Simulation summary

Within DFT-PBEsol, KPrS2 (R-3m) ((0001) in-plane biaxial strain of -0.8%) is found to have a spin polarisation near the Fermi level of 100 % and a largest spin moment on one atom of 1.901 μB.

Within MACE-MPA-0 (machine-learned potential), NbGaO2 (R-3m) (remark: without LO-TO splitting) is found to have a top optical phonon of 449 cm⁻¹.

Within DFT-r2SCAN, Sc4Hf2TlIn (P4/mmm) (biaxially strained by +1.5% in the (001) plane, cell otherwise fixed) is found to have a density of states within about 0.4 eV of the Fermi level of 0.972 states/eV per atom, an energy relative to the unstrained cell of 5.041 meV/atom and a mean in-plane stress, positive in tension of 2.292 GPa.

SnHfReS6 (P3m1) was studied in TPSS, where its calculated band gap equals 0.00 eV.

MgSnF6 (P312) was studied in DFT-PBEsol, where its bulk modulus equals 49 GPa.

C10H4Cl4N2O2 (C2/c) (at a pressure of 6 GPa) was studied in rVV10 (remark: without LO-TO splitting), where its top optical phonon equals 3162 cm⁻¹.

MoCoPt2 (P4/mmm) was studied in DFT-r2SCAN, where its density of states within about 0.2 eV of the Fermi level equals 0.885 states/eV per atom, its mean Fermi velocity equals 3.376 10⁵ m/s, its spin polarisation near the Fermi level equals 25.11 % and its largest spin moment on one atom equals 1.710 μB.

NiOF3 (C2/m) ([010] axis strained uniaxially by -1.6%) was studied in r²SCAN+rVV10, where its largest spin moment on one atom equals 2.045 μB and its uniaxial stress, positive in tension equals -1.817 GPa.

TaAg3 (Fm-3m) was studied in r²SCAN+SOC, where its calculated band gap equals 0.00 eV.

Within DFT-PBEsol, MnP-type WP (under uniaxial strain of +1.5% in the [010] direction, other dimensions fixed) is found to have a calculated band gap of 0.00 eV. Measurements on unstrained WP (Pnma) find a band gap of 0 eV (a metal, no gap).

Within PET-MAD-S 1.6 (machine-learned potential), Ba2PtFeZn6 (Fm-3m) (at 4 GPa) is found to have a volume of 20.8 Å³ per atom.

V4TaC5 (I4/m) was studied in AM05, where its density of states within about 0.2 eV of the Fermi level equals 0.560 states/eV per atom.